Simulation summary

formula  symmetry  system  functional  result  measured
Mn<sub>3</sub>WO<sub>6</sub>  R3  -  DFT-PBE  largest spin moment on one atom 4.565 μB  ordered moment = 4.4 μB (Ni3TeO6-type, for Mn, 5 K, neutron powder diffraction)
CaCu5-type LaCo<sub>5</sub>  P6/mmm  +1% axial strain in the [1-100] direction  MACE-MPA-0 (machine-learned potential)  energy relative to the unstrained cell 0.126 meV/atom; uniaxial stress, positive in tension 0.301 GPa  -
ordered Ge<sub>0.5</sub>Si<sub>0.5</sub>C  P-4m2  -  DFT-PBE  energy of formation 0.06 eV per atom  -
Mn<sub>3</sub>PtNi<sub>2</sub>Sb<sub>3</sub>  P3m1  -  DFT-PBE  net moment 1.33 μB per atom  -